Computed values

HfZr$_2$Se$_5$Te, 2D sheet; rev-vdW-DF2; calculated VBM–CBM gap: 0.0 eV
TiTaVN3 in Imm2; LDA (remark: doubtful: it includes the strain energy of another functional's geometry); ΔE$_f$: -1.6 eV per atom
NiAl$_2$ in Fm-3m; PBEsol; elastic modulus C$_{44}$: 53.46 GPa; ν$_H$: 0.300; polycrystalline longitudinal elastic wave velocity v$_l$: 6.806 km s⁻¹; speed of sound (shear waves, polycrystal): 3.635 km s⁻¹; θ$_D$ from the mean sound velocity: 491.4 K
BSb (boron antimonide) in F-43m; PBEsol; static dielectric constant: 12
MoGeSi in Cmcm, +1% biaxial strain in the (010) plane; PBE; energy relative to the unstrained structure: 3.521 meV/atom; average in-plane stress (tensile positive): 3.994 GPa
NbWIr$_6$ in P-6m2, -1% uniaxial strain along [0001]; CHGNet 0.3.0 (machine-learned potential); energy relative to the unstrained structure: 0.748 meV/atom; uniaxial stress σ (positive in tension): -1.556 GPa
Sc$_2$Sb$_2$SeTe$_5$ in Cm; PET-OMAD-S (machine-learned potential); average volume per atom: 30 Å³/atom
Li$_2$PdAg in Fm-3m; LDA (remark: without LO-TO splitting); ω$_{max}$(Γ): 440 cm⁻¹
Ga6SeS5 in Cm, +2% biaxial strain in the (100) plane; PBE+D3(BJ); average volume per atom: 23 Å³/atom
Pt (platinum); SCAN; elastic modulus C$_{44}$: 37.56 GPa; ν$_H$: 0.437; polycrystalline longitudinal elastic wave velocity v$_l$: 3.988 km s⁻¹; speed of sound (shear waves, polycrystal): 1.330 km s⁻¹; θ$_D$ from the mean sound velocity: 183.5 K; vs measured: C44 = 76.5 GPa (fcc), Poisson's ratio = 0.38 (fcc), longitudinal speed of sound = 3.96 km/s (298 K), transverse speed of sound = 1.67 km/s (298 K), Debye temperature = 229 K (calorimetric, low-temperature limit)
SnCuO$_2$ in P4mm; LDA; bulk modulus B: 47 GPa
PdNi in P-3m1; revPBE; density of states N(E) averaged over approximately E$_F$ ± 0.2 eV: 1.897 states/eV per atom; average band velocity magnitude at E$_F$: 2.092 10⁵ m/s; electron spin polarization in an energy window around E$_F$: -74.67 %; maximum atom-resolved spin moment: 0.841 Bohr magnetons
ZnHgSeTe in Pmm2, +3% biaxial strain in the (001) plane; PBE; longest Te bond length in the first coordination shell: 2.849 Å; strain component in the direction normal to (001): -3.808 %
CdBiS2Cl in Pnma, -3% biaxial strain in the (100) plane, other dimensions held; HSE06@PBE; calculated E$_g$^dir: 3.075 eV
L10 FeNi; PBEsol; min. optical phonon freq. at Γ (imag. as negative): 213.1 cm⁻¹
WMoC2 in Pmm2, +1.12% shear strain between [100] and [010]; PET-OMat-S (machine-learned potential); energy relative to the unstrained structure: 1.047 meV/atom; τ: 2.708 GPa